{"formula": "orthorhombic phosphorus nitride dichloride", "sg": "Cmc2_1", "xc": "r²SCAN+rVV10", "density [g/cm³]": 2.12, "energy above competing phases [meV/atom]": 6, "cohesive energy [eV/atom]": 3.51, "observed": "PNCl2 (Pnma): density 1.98 g/cm³ (cyclic trimer)"}
{"formula": "herzenbergite (stannous sulfide)", "xc": "r²SCAN, of the electrons alone, at long wavelengths", "birefringence": 0.107, "refractive index": 3.570, "observed": "SnS (Pnma): refractive index 3.6 (single crystal, doped, infrared reflectivity)"}
{"formula": "orthorhombic NbRhSi", "sg": "Pnma", "xc": "r²SCAN, from the optical spectrum", "plasma energy of the free electrons [eV]": 1.77}
{"formula": "monoclinic CsSbSe2", "sg": "P2_1/c", "xc": "HSE06", "theoretical least direct gap [eV]": 1.97}
{"formula": "HfSnO3", "sg": "R3m", "xc": "r²SCAN with spin-orbit coupling", "band gap with spin-orbit coupling in r2SCAN [eV]": 3.15}
{"formula": "trigonal Bi2Ge2TeSe4", "sg": "P-3m1", "xc": "r²SCAN+rVV10", "volume [Å³ per atom]": 26.8}
{"formula": "hexagonal NaNiAsH", "sg": "P-6m2", "xc": "r2SCAN", "magnetic moment [μB per atom]": 0.00}
{"formula": "K3TaSe4", "sg": "Pnma", "xc": "HSE06", "theoretical least direct gap [eV]": 3.05}
{"formula": "A15 Mo3Ge", "sg": "Pm-3n", "xc": "r2SCAN", "volume [Å³ per atom]": 15.0}
{"formula": "monoclinic Li6PCl3", "sg": "C2/m", "xc": "r2SCAN", "density [g/cm³]": 1.55, "cohesive energy [eV/atom]": 3.18}
{"formula": "rhombohedral GaGeS", "sg": "R-3m", "xc": "r²SCAN+D4, averaged at 300 K", "mean hole mass [mₑ]": 0.40}
{"formula": "orthorhombic TaNi2TeSe", "sg": "Pnma", "xc": "r²SCAN+rVV10, from the Fermi surface", "mean plasma frequency [eV]": 2.81}